Calculated properties

cadmium chromium selenide spinel | revPBE | bulk modulus B 61 GPa; vs measured: bulk modulus = 81 GPa (powder, 300 K, synchrotron XRD in helium)
half-Heusler LaPdBi | PBE0 | G_iso 37.7 GPa | E (polycrystalline average) 97.1 GPa | ν_iso 0.289 | elastic tensor component C11 136 GPa | elastic tensor component C12 47.1 GPa | elastic tensor component C13 47.1 GPa; vs measured: Young's modulus = 83 GPa (half-Heusler, polycrystal, spark plasma sintered, PEM)
Laves phase CsBi2 | HSEsol | characteristic Debye temperature Θ 120 K; vs measured: Debye temperature = 123 K (single crystal, calorimetric, low-temperature specific heat)
corundum-type Ti2O3 (R-3c) | r²SCANh | characteristic Debye temperature Θ 688 K; vs measured: Debye temperature = 691.7 K (α-Al2O3 type (trigonal), single crystal, 296 K, from elastic constants, from Hill average moduli, ultrasonic pulse)
perovskite YTiO3 (Pnma) | r2SCAN meta-GGA | atomic volume 11.5 Å³/atom; vs measured: volume = 11.55 Å³/atom (293 K, diffraction)
rock-salt potassium chloride (Fm-3m) | r²SCAN+rVV10 | unit cell dimension a 6.234 angstrom; vs measured: a = 6.288 Å (298 K, diffraction)
BaCuTeF (P4/nmm) | PBE0 | E_f -2.16 eV atom⁻¹
iridium(III) sulfide (Pbcn) | HSE06 hybrid DFT | E_f -0.58 eV atom⁻¹; vs measured: formation enthalpy = -56 kcal/mol (298 K)
alabandite (manganese sulfide) | r²SCAN+D3 (remark: D3 may have made this false) | atomic volume 16.9 Å³/atom; vs measured: volume = 17.82 Å³/atom (diffraction)
ZnCo2O4 (Fd-3m) | AM05 | atomic volume 9.3 Å³/atom
Cs3Bi2I6Cl3 (P-3m1) | r2SCAN meta-GGA | E_f -1.30 eV atom⁻¹
CsCl-type HfRu | r2SCAN meta-GGA | atomic volume 16.9 Å³/atom; vs measured: volume = 16.77 Å³/atom (diffraction)
KBH4 (P42/nmc) | HSE06+D3 | computed direct gap E_g^dir 7.37 eV
manganese(II,III) oxide (I41/amd) | LAK | elastic tensor component C33 159 GPa | elastic tensor component C44 58.8 GPa | elastic tensor component C66 31.3 GPa
ScAu (Pm-3m) | vdW-DF3-opt2 | E_f -0.85 eV atom⁻¹; vs measured: formation enthalpy = -152 kJ/mol
scandium chloride (R-3) | DFT (PBE) | E_f -2.18 eV atom⁻¹; vs measured: formation enthalpy = -922 kJ/mol, or -2.39 eV/atom (298 K)
BeAlSiO4(OH) (P21/c) | r²SCANh | computed bandgap energy 7.35 eV
TmPt2 (Fd-3m) | rev-vdW-DF2 | E_f -1.12 eV atom⁻¹
stibnite antimony trisulfide (Pnma) | r²SCAN0 | highest Γ phonon frequency (with NAC) 376 cm⁻¹
Re2C (P63/mmc) | DFT (PBE) | E_f -0.05 eV atom⁻¹
CsYCdSe3 (Cmcm) | r²SCANh | unit cell dimension a 4.276 angstrom | b 16.111 angstrom | c-axis length 11.165 angstrom; vs measured: a = 4.239, b = 15.819, c = 11.064 Å (153 K, diffraction, on the paper's own axes)
marcasite-type OsAs2 | HSEsol | computed bandgap energy 1.28 eV; vs measured: optical gap = 0.9 eV (300 K, direct)
K3Cu3Th2S7 (Cmcm) | vdW-DF2 | E_f -1.50 eV atom⁻¹
FeSiO3 (Pbca) | rev-vdW-DF2 (remark: it relaxed far from the starting structure) | E_f -2.12 eV atom⁻¹; vs measured: formation enthalpy = -1194.4 kJ/mol, or -2.4758 eV/atom (ferrosilite, 298.15 K)
Cs2MgSn3Se8 (P212121) | rVV10 | computed direct gap E_g^dir 0.88 eV; vs measured: band gap = 1.92 eV (orthorhombic)
NaCrSi2O6 (C2/c) | r²SCANh | spin moment of chromium 2.42 μ_B; vs measured: ordered moment = 2.3 μB (for Cr)
platinum diselenide (P-3m1), using the r²SCAN-relaxed structure | G₀W₀@HSE06 | computed direct gap E_g^dir 1.43 eV
rock-salt CaTe (Fm-3m) | HSEsol | elastic tensor component C33 94.3 GPa | elastic tensor component C44 20.3 GPa | elastic tensor component C66 20.3 GPa
D024 TiPd3 (P63/mmc) | rev-vdW-DF2 | unit cell dimension a 5.512 angstrom | c-axis length 9.003 angstrom; vs measured: a = 5.48 Å (hexagonal)
MnWO4 (P2/c) | DFT (PBEsol) | unit cell dimension a 4.706 angstrom | b 5.696 angstrom | c-axis length 4.963 angstrom | beta 91.07 degrees; vs measured: a = 4.824, b = 5.75, c = 4.99 Å (on the paper's own axes)
vacancy-ordered double perovskite cesium tellurium bromide (Fm-3m) | vdW-DF-cx | atomic volume 35.7 Å³/atom; vs measured: volume = 35.71 Å³/atom (diffraction)
B4 zinc oxide | r2SCAN meta-GGA | unit cell dimension a 3.240 angstrom | c-axis length 5.215 angstrom; vs measured: a = 3.249, c = 5.205 Å (hexagonal)